Task: estimate the B1WC result for GaSc2N3 (Pmmn) (lattice parameters set to Sc2AlN3 values).
Answer: calculated energy band gap 1.74 eV

Task: estimate the hybrid DFT (HSE06) result for TiLa2PbO6 (R-3).
Answer: calculated energy band gap 3.15 eV

Q: What does HSE06+D3(BJ) give for Hf2ZrS2Se4 (P3m1)?
A: The calculated minimum direct band gap is 1.647 eV, the hole conductivity effective mass (directional harmonic mean) is 0.275 mₑ, the Voigt–Reuss–Hill shear modulus is 32.28 GPa, the Young's modulus (Voigt–Reuss–Hill average) is 77.84 GPa, the single-crystal elastic constant C11 is 139.5 GPa and the single-crystal elastic constant C12 is 26.22 GPa.

Q: What does PET-OMat-S (machine-learned potential) give for L12 Ru3Nb (-2.4% isotropic strain within the (111) plane) (remark: without LO-TO splitting)?
A: The highest optical phonon frequency at Γ is 231 cm-1.

Task: estimate the HISS+SOC result for AgAu2In2 (P-3m1).
Answer: density of states within about 0.2 eV of the Fermi energy 0.207 states/eV per atom

Experiment gives Pt3Cr (Pm-3m) a net moment of 0.63 μB/atom (from the magnetisation, on an annealed alloy).
Q: What does MS2 give for L12-ordered Pt3Cr (+2.25% isotropic strain within the (110) plane)?
A: The net spin moment is 0.69 Bohr magnetons per atom.

Task: estimate the MACE-MPA-0 (machine-learned potential) result for CoB (Pnma) (-0.8% biaxial strain in the (001) plane).
Answer: lowest Γ-point phonon frequency excluding acoustic modes (imaginary reported as negative) 185.5 cm-1

Task: estimate the hybrid DFT (HSE06) result for InZnSr4 (P4/mmm) ([001] axis strained by +2.4%, remaining dimensions unchanged) (remark: without LO-TO splitting).
Answer: highest optical phonon frequency at Γ 109 cm-1

Q: What does optB86b-vdW give for NbCoNiAl (F-43m) (at 6 GPa)?
A: The density of states within about 0.2 eV of the Fermi energy is 1.020 states/eV per atom, the mean carrier speed at the Fermi energy is 2.067 10⁵ m/s, the degree of spin polarisation around EF is -18.51 % and the largest atomic spin magnetic moment is 0.423 Bohr magnetons.

Q: What does SevenNet-0 (machine-learned potential) give for HfMoZn4 (F-43m) (remark: without LO-TO splitting)?
A: The highest optical phonon frequency at Γ is 328 cm-1.

Task: estimate the DFT-PBEsol result for InAlCu2Se4 (I-4).
Answer: calculated energy band gap 0.28 eV

Task: estimate the hybrid DFT (HSE06) result for ZrScPSe (R3m).
Answer: density of states within about 0.2 eV of the Fermi energy 0.201 states/eV per atom and mean carrier speed at the Fermi energy 3.767 10⁵ m/s